formula  space group  system  functional  mean atomic volume [Å³/atom]  experiment
tetragonal LaAgO (lanthanum silver oxide)  P4/nmm, #129  -  PBEsol  21  -
tetragonal TiGeO4  I41/a, #88  -  PBEsol+SOC  9  -
tetragonal Sc2As (scandium arsenide)  P4/nmm, #129  -  HSE06  20  -
A15 vanadium-gallium  Pm-3n, #223  -  LDA  13  -
trigonal Bi2STeBr2  P3m1, #156  -  PET-MAD-S 1.6+D3(BJ) (machine-learned potential)  32  -
trigonal Ni9InSb2 (nickel indium antimonide)  P-3m1, #164  -  SOGGA11  14  -
TlPS3  Immm  -  PET-OMAD-S (machine-learned potential)  24  volume = 24.65 Å³/atom (diffraction)
hexagonal germanium carbide (GeC)  P-6m2, #187  -  PBEsol  11  -
TlGaAlP3  P3m1  -  r2SCAN+D3(BJ)  22  -
Cd3Ga2  P-3m1  -  AM05  21  -
orthorhombic TiWN (titanium tungsten nitride)  Imma, #74  -  r2SCAN  12  -
rhombohedral potassium metaniobate  -  biaxial ε∥ = +0.5%, (10-10) plane  vdW-DF  14  unstrained KNbO3 (P4mm): volume = 12.98 Å³/atom (diffraction)